{"compound": "defect chalcopyrite HgGa2S4", "space_group": "I-4", "expt.": "a = 5.507, c = 10.23 Å (tetragonal)", "method": "MS2", "a [Å]": 5.586, "c [Å]": 10.262}
{"compound": "IrO2", "space_group": "P42/mnm", "expt.": "a = 4.498, c = 3.154 Å (tetragonal)", "method": "r2SCAN0", "a [Å]": 4.469, "c [Å]": 3.140}
{"compound": "zinc blende CdSe", "expt.": "a = 6.05 Å (cubic, 300 K)", "method": "HSEsol", "a [Å]": 6.070}
{"compound": "NiO", "space_group": "Fm-3m", "expt.": "a = 4.168 Å (face-centred cubic)", "method": "r2SCAN0", "a [Å]": 4.158}
{"compound": "LiCu3TiS4", "space_group": "P-43m", "expt.": "a = 5.506 Å (single crystal, 293 K, single-crystal X-ray diffraction)", "method": "PBEsol", "a [Å]": 5.419}
{"compound": "Cr5Ge3", "space_group": "I4/mcm, No. 140", "expt.": "a = 9.41, c = 4.783 Å (D8_m (W5Si3 type))", "method": "vdW-DF3-opt2", "a [Å]": 9.259, "c [Å]": 4.677}
{"compound": "Li3N", "space_group": "P6/mmm, No. 191", "expt.": "a = 3.648, c = 3.875 Å (293 K, powder X-ray diffraction)", "method": "r2SCAN", "a [Å]": 3.610, "c [Å]": 3.856}
{"compound": "YNiAl2", "space_group": "Cmcm", "method": "r2SCAN+D3", "a [Å]": 4.010, "cell parameter along the b axis [Å]": 10.220, "c [Å]": 6.803}
{"compound": "pyrite-type RuSe2", "expt.": "a = 5.92 Å (C2 (pyrite type))", "method": "rev-vdW-DF2", "a [Å]": 5.978}
{"compound": "Na6Si3OS8", "space_group": "P21/c, No. 14", "method": "r2SCAN", "a [Å]": 6.782, "cell parameter along the b axis [Å]": 14.299, "c [Å]": 17.461}
{"compound": "gamma-Ag2WO4", "space_group": "Fd-3m, No. 227", "expt.": "a = 9.335 Å (powder X-ray diffraction)", "method": "HSEsol", "a [Å]": 9.279}
{"compound": "K2ZnSn2Se6", "space_group": "P4/ncc", "expt.": "a = 8.151, c = 19.57 Å (293 K, diffraction)", "method": "revPBE+D3", "a [Å]": 8.062, "c [Å]": 19.457}
{"compound": "corundum-type V2O3", "space_group": "R-3c, No. 167", "expt.": "a = 4.99, c = 13.98 Å (karelianite)", "method": "MS2", "a [Å]": 5.016, "c [Å]": 13.852}
{"compound": "TlCuSe2", "space_group": "I-42d, No. 122", "expt.": "a = 5.844, c = 11.65 Å (chalcopyrite, L.T., 298 K)", "method": "B3LYP", "a [Å]": 6.002, "c [Å]": 12.143}
{"compound": "Ta4AlC3", "space_group": "P63/mmc, No. 194", "expt.": "a = 3.11, c = 24.1 Å (α, 413 MAX phase)", "method": "MS2", "a [Å]": 3.074, "c [Å]": 24.555}
{"compound": "Ba5Nb4O15", "space_group": "P-3m1", "expt.": "a = 5.79, c = 11.75 Å (Ba5Ta4O15 type)", "method": "vdW-DF2", "a [Å]": 5.947, "c [Å]": 12.094}
{"compound": "Cu3CdTi4O12", "space_group": "Im-3, No. 204", "expt.": "a = 7.39 Å (diffraction)", "method": "r2SCAN+rVV10", "a [Å]": 7.367}
{"compound": "rock salt RbI", "space_group": "Fm-3m, No. 225", "expt.": "a = 7.33 Å (rock salt, 298 K)", "method": "PBEsol", "a [Å]": 7.297}
{"compound": "Co2FeGa", "space_group": "Fm-3m, No. 225", "expt.": "a = 5.737 Å", "method": "PBEsol", "a [Å]": 5.636}
{"compound": "orthorhombic ZnGeN2", "space_group": "Pna21", "expt.": "a = 5.467, b = 6.446, c = 5.191 Å (powder XRD, on the paper's own axes)", "method": "r2SCAN+D3", "a [Å]": 5.429, "cell parameter along the b axis [Å]": 6.403, "c [Å]": 5.171}
{"compound": "tetragonal PdS", "expt.": "a = 6.429, c = 6.611 Å (tetragonal, single crystal, X-ray diffraction)", "method": "PBE0", "a [Å]": 6.452, "c [Å]": 6.618}
{"compound": "beta-FeB", "expt.": "a = 5.505 Å (powder XRD, on the paper's own axes)", "method": "rev-vdW-DF2", "a [Å]": 5.388, "cell parameter along the b axis [Å]": 2.938, "c [Å]": 3.976}
{"compound": "TmAu3", "space_group": "Pmmn", "expt.": "a = 5.068, b = 6.03, c = 4.93 Å (diffraction, on the paper's own axes)", "method": "HSE06", "a [Å]": 4.969, "cell parameter along the b axis [Å]": 6.121, "c [Å]": 5.068}
{"compound": "ZrSi2", "space_group": "Cmcm", "expt.": "a = 3.72, b = 14.76, c = 3.67 Å (diffraction, on the paper's own axes)", "method": "OFR2", "a [Å]": 3.680, "cell parameter along the b axis [Å]": 14.824, "c [Å]": 3.659}
{"compound": "B33 ZrNi", "expt.": "a = 3.268, b = 9.937, c = 4.101 Å (diffraction, on the paper's own axes)", "method": "HSEsol", "a [Å]": 3.198, "cell parameter along the b axis [Å]": 9.975, "c [Å]": 4.018}
{"compound": "double perovskite Cs2NaFeCl6", "space_group": "Fm-3m, No. 225", "expt.": "a = 10.278 Å (30 K, neutron powder diffraction)", "method": "B3LYP", "a [Å]": 10.600}
{"compound": "Cs2CdGe3Se8", "space_group": "P212121, No. 19", "expt.": "a = 7.705, b = 12.682, c = 17.821 Å (293 K, diffraction, on the paper's own axes)", "method": "r2SCAN", "a [Å]": 7.801, "cell parameter along the b axis [Å]": 13.185, "c [Å]": 17.975}
{"compound": "Be3Al2Si6O18", "space_group": "P6/mcc, No. 192", "expt.": "a = 9.21, c = 9.17 Å (beryl)", "method": "vdW-DF2", "a [Å]": 9.376, "c [Å]": 9.299}
{"compound": "AgAlTe2", "space_group": "I-42d", "expt.": "a = 6.309, c = 11.85 Å (chalcopyrite, 298 K)", "method": "SCAN", "a [Å]": 6.332, "c [Å]": 12.073}
{"compound": "CsGdCdSe3", "space_group": "Cmcm, No. 63", "expt.": "a = 4.278, b = 15.832, c = 11.155 Å (153 K, diffraction, on the paper's own axes)", "method": "BLYP", "a [Å]": 4.444, "cell parameter along the b axis [Å]": 16.804, "c [Å]": 11.585}
{"compound": "cubic elpasolite Cs2KMnF6", "expt.": "a = 9.067 Å (single crystal, single-crystal X-ray diffraction)", "method": "PBEsol", "a [Å]": 8.992}
{"compound": "Ba3Tb2P4S16", "space_group": "Pbcn", "expt.": "a = 19.113, b = 10.261, c = 12.616 Å (293 K, diffraction, on the paper's own axes)", "method": "revPBE", "a [Å]": 19.835, "cell parameter along the b axis [Å]": 10.621, "c [Å]": 13.018}